According to OFR2, ferrite (Fe) has an electronic density of states near the Fermi level (within about 0.4 eV) of 1.054 states/eV per atom, a spin polarization around the Fermi energy of 10.98 % and a highest spin magnetic moment among all atomic sites of 2.307 μB. When it is measured, the ordered moment is 2.2 μB (for Fe, neutron scattering).
According to PBEsol+U, Rb2CrCl4 [I4/mmm] has an electronic density of states near the Fermi level (within about 0.2 eV) of 0.064 states/eV per atom, a spin polarization around the Fermi energy of 100 % and a highest spin magnetic moment among all atomic sites of 3.849 μB. Measurements on it find an ordered moment of 3.8 μB (K2NiF4 type, for Cr, 4.3 K, neutron scattering).
According to SCAN+rVV10, Ga6Al3As5TeSb3 [Cm] (near configuration) (remark: doubtful: it includes the strain energy of another functional's geometry) has a pair interaction energy E_int (negative values indicate attraction) of 0.239 eV.
According to hybrid DFT (HSE06), FeGa2Se4 [I-42m] has a highest spin magnetic moment among all atomic sites of 3.479 μB.
At the DFT (r2SCAN) level, a Ga-on-Co substitution in Ru3CoAl4 [P4/mmm] (1/4 substitution) shows an a-axis lattice constant of 2.990 angstrom, a length of lattice vector c of 11.69 angstrom, an avg. dopant–NN distance (8 neighbors) of 2.671 angstrom and a relative change in volume per atom of 1.866 %.
At the DFT (r2SCAN) level, a neutral Sc vacancy in ScAg2Zn [P4mm] (32-atom cell, from the pure elements) shows a formation energy E_f of 1.9 eV.
At the DFT (r2SCAN) level, a Ta-on-Ti substitution (14-fold site) in Ti2Ni2Cu2InAl [P-4m2] (1/8 substitution) shows an a-axis lattice constant of 4.246 angstrom, a length of lattice vector c of 6.067 angstrom, an avg. dopant–NN distance (14 neighbors) of 2.823 angstrom and a relative change in volume per atom of 0.309 %.
According to DFT-PBEsol, the (10-10) HfNb2C3 surface [P-3m1] (film thickness 8.3 Å) has a surface energy of 3.9 J/m².
At the PET-OMat-S (machine-learned potential) level, the (100) CaMgBi surface [I4/mmm] (film thickness 4.5 Å) shows a surface energy of 0.6 J/m².
At the DFT-PBEsol level, HgIn4Sb4Se [Cm] shows a calculated band gap of 0.0 eV.
At the rVV10 level, a two-dimensional (2D) nanosheet of LaBrI2 [Cmcm] (number of layers: 2) shows a cleaving energy of 0.3 J/m².
According to DFT-PBEsol, the (110) NaCl-type SnSe surface (film thickness 10.5 Å) has an average distance from each atom to its closest neighbor of 2.860 angstrom, a slab thickness d between the centres of the outermost atoms of 8.146 angstrom and a shortest interatomic distance of 2.827 angstrom.